DFT results

PBE run on hexagonal MnNiGe finished: calculated band gap Eg = 0.00 eV
PBE run on Al4PAs2Sb [Amm2] finished: calculated band gap Eg = 0.71 eV
PBE0@PBE run on Ga3AlAs4 [P3m1, #156], +1% biaxial strain parallel to (0001) finished: calculated band gap Eg = 1.94 eV; vs experiment: Ga0.75Al0.25As (alloy, F-43m): band gap = 1.81 eV (film, 300 K, direct, reflectivity)
B3LYP run on Sr2TiSnO6 [P4/mmm, #123] finished: calculated band gap Eg = 4.74 eV
PBEsol run on LiGaO2 (lithium gallium oxide) [P4_12_12, #92], in the unit cell of LiInO2 finished: calculated band gap Eg = 2.66 eV; vs experiment: unstrained LiGaO2 (orthorhombic, Pna21): band gap = 5.6 eV
HSE06@PBE run on InGa3O6 [Cm, #8], uniaxially strained by +0.75% along [010] finished: calculated band gap Eg = 3.25 eV; vs experiment: In0.5Ga1.5O3 (alloy, monoclinic beta-Ga2O3 type (dominant), C2/m): band gap = 4.55 eV (film)
PBE+D3(BJ) run on rhombohedral indium(II) selenide, uniaxially strained by -0.8% along [11-20] finished: calculated band gap Eg = 0.34 eV; vs experiment: unstrained InSe (γ, R3m): band gap = 1.25 eV (single crystal, 298 K, PL peak energy, exfoliated multilayer flake about 20 nm thick, photoluminescence)
r²SCAN+rVV10 run on La4S3Te3 [R3m, #160] finished: calculated band gap Eg = 1.19 eV
PBE run on Ni3Cu5 [Cm, #8], +2.25% biaxial strain parallel to (001) finished: calculated band gap Eg = 0.00 eV
HSEsol run on KLiMn3O6 [C2, #5], P = 12 GPa finished: calculated band gap Eg = 2.41 eV
HSE06@PBE run on Ca4Cl5F3 [P-43m, #215] finished: calculated band gap Eg = 6.50 eV
GW (G₀W₀@PBE) run on fluorite-type strontium dichloride, -1% biaxial strain parallel to (001) finished: calculated band gap Eg = 7.63 eV; vs experiment: unstrained SrCl2 (Fm-3m): band gap = 7.5 eV (Cl K and L2)
AM05 run on Ni7Ge2Si2 [P3m1, #156] finished: calculated band gap Eg = 0.00 eV
PBE+rVV10L run on Ti4PtZn [C2/m, #12] finished: calculated band gap Eg = 0.00 eV
LDA run on CaCuOSe [Pmmm, #47] finished: calculated band gap Eg = 0.00 eV
PBE0@PBE run on Ga3AlN4 [P3m1, #156], uniaxially strained by +0.8% along [0001] finished: calculated band gap Eg = 4.24 eV; vs experiment: Ga3AlN4 (alloy, P63mc): band gap = 3.95 eV (film, 106 nm, 300 K, spectroscopic ellipsometry)
HSE06@PBE run on GeSiO4 [P21/c], +0.5% uniaxial strain along [100] finished: calculated band gap Eg = 4.69 eV
HSE06+D3(BJ) run on Ga4P3As [P3m1, #156] finished: calculated band gap Eg = 1.72 eV; vs experiment: GaP0.75As0.25 (alloy, F-43m): band gap = 2.12 eV (300 K, indirect, single-crystal epitaxial film, optical measurement)
LDA run on WMoTe4 [P-6m2], -0.5% biaxial strain in the (0001) plane finished: calculated band gap Eg = 0.69 eV
LDA run on NiCo5Pd2 [P3m1, #156] finished: calculated band gap Eg = 0.00 eV
LDA run on Fe5Co4Pd [P4/mmm], +1% biaxial strain in the (001) plane finished: calculated band gap Eg = 0.00 eV
GW (G₀W₀@PBE) run on InTaC2 [P6_3mc, #186], in the unit cell of InVC2 finished: calculated band gap Eg = 0.67 eV
r²SCAN run on In2GaP3 [Imm2, #44], shear strain of +6.75% between the [010] and [001] directions finished: calculated band gap Eg = 1.04 eV
r²SCAN run on Ba2TaZrO6 [P4/mmm, #123], P = 7.5 GPa finished: calculated band gap Eg = 0.00 eV